Simulation summary

[r2SCAN] hexagonal InGaO3: formation enthalpy = -2.00 eV/atom
[HSEsol] CaLuSi2 (Amm2): density of states within about 0.2 eV of the Fermi energy = 0.409 states/eV per atom, mean Fermi speed = 5.020 10⁵ m/s
[r²SCAN+SOC] SrAgZn (P-62m): formation enthalpy = -0.19 eV/atom
[TM] MnP-type IrSi, +1% biaxial strain in the (001) plane: density of states within about 0.2 eV of the Fermi energy = 0.417 states/eV per atom, energy relative to the unstrained structure = 2.867 meV/atom, mean in-plane stress (negative in compression) = 3.436 GPa
[LDA] orthorhombic SiS2, -1.5% biaxial strain in the (010) plane: calculated minimum direct band gap = 3.128 eV
[PBEsol] WO3 (P-421m), -0.8% uniaxial strain along [001]: volume per atom = 13.9 A^3/atom [experiment: unstrained WO3 (P21/c): volume = 13.22 Å³/atom (diffraction)]
[HSEsol] C3H3BrN2O3 (P21/m), +1% biaxial strain in the (100) plane, other dimensions held: calculated E_gap = 4.31 eV
[GFN1-xTB (tight binding)] ordered Sn0.25Ge0.75 (Imm2): volume per atom = 26.1 A^3/atom